pyrite-type MnSe2; r2SCAN meta-GGA; density 5.38 g/cm³; energy above competing phases 46 meV/atom; cohesive energy 3.39 eV/atom
Tm3O3(BO3) (space group R-3); DFT (PBE); density 8.26 g/cm³; energy above competing phases 95 meV/atom
TlCa3As (space group #63); r2SCAN meta-GGA; largest atomic moment 0.21 μB; magnetisation 0.00 T; size of the spin polarisation at Fermi level 0.0 %; lead of parallel spins over the best other order -28.3 meV per magnetic atom
W3TaC4 (space group #187); r2SCAN meta-GGA; density 15.19 g/cm³; energy above competing phases 118 meV/atom; cohesive energy 7.98 eV/atom; states at Fermi level 0.33 per eV per atom
VKCl3 (space group #194); PBE+U; energy of formation -1.82 eV/atom; vs lab value: VKCl3 (phase not stated): formation enthalpy -235.1 kcal/mol, or -2.039 eV/atom
Ni2Fe2CeSi (space group #65); r2SCAN meta-GGA; density 7.66 g/cm³; energy above competing phases 97 meV/atom; cohesive energy 4.89 eV/atom; states at Fermi level 0.84 per eV per atom
WSm2SiO8 (space group #119); r2SCAN meta-GGA (remark: 4f moments left out); net moment 0.00 μB/atom
AcPtAl (space group P213), compare: elements; DFT (PBE); volume in PBE 25.92 Å³ per atom; formation energy in PBE -1.003 eV per atom
Pb4AuCs3 (space group #59); HSE06 hybrid DFT; computed least direct gap 1.12 eV
InSe (space group I-4); HSE06 hybrid DFT; computed least direct gap 1.61 eV; vs lab value: InSe (rhombohedral, R3m): smallest direct gap 1.35 eV
Ti6InTe (space group Pm-3); DFT (PBE); energy of formation -0.23 eV/atom
TiRb2TeS2 (space group #63); HSEsol; volume 30.1 Å³/atom
Zr3Al3C5 (space group P-6m2); r2SCAN meta-GGA; net moment 0.00 μB/atom
Zr2AsSe2 (space group #166); r²SCAN+rVV10; density 5.92 g/cm³; energy above competing phases 19 meV/atom; cohesive energy 5.55 eV/atom; states at Fermi level 0.35 per eV per atom
AgYTlTe4 (space group #129); r²SCAN+rVV10; density 7.38 g/cm³; energy above competing phases 0 meV/atom; cohesive energy 3.57 eV/atom; states at Fermi level 0.26 per eV per atom
Fe2CaSrO5 (space group #5), element: O; r²SCAN+U; mean binding energy of O in the voids -0.29 eV per atom; swelling on filling with O 6.2 %; O atoms taken up per formula unit 1; energy above rivals once filled with O 73 meV per atom
hexagonal La2O3 (space group P-3m1); r²SCAN+U; computed band gap 4.23 eV; vs lab value: band gap 5.4 eV (single crystal, optical absorption edge)
KCu2TaSe4 (space group Ama2); DFT (PBE); energy of formation -0.74 eV/atom
AuKTe (space group #194); r²SCAN+rVV10; volume 30.3 Å³/atom; vs lab value: volume 30.36 Å³/atom (diffraction)
Sr2GeP4 (space group #43); DD-r²SCANH with spin-orbit coupling; excess of the least direct gap over the band gap by DD-r2SCANH 0.03 eV
NaRbSe3 (space group #36), non-spin-polarized; r²SCAN+rVV10; shear modulus 10 GPa; Young's modulus 26 GPa
LiNi2F5 (space group I41/amd); r²SCAN+U; energy of formation -2.43 eV/atom
Ir2Ni3SrSb3 (space group #63); r2SCAN meta-GGA; computed band gap 0.00 eV
Os4Pt4In2P (space group P4/mmm); r2SCAN meta-GGA; bulk modulus 245 GPa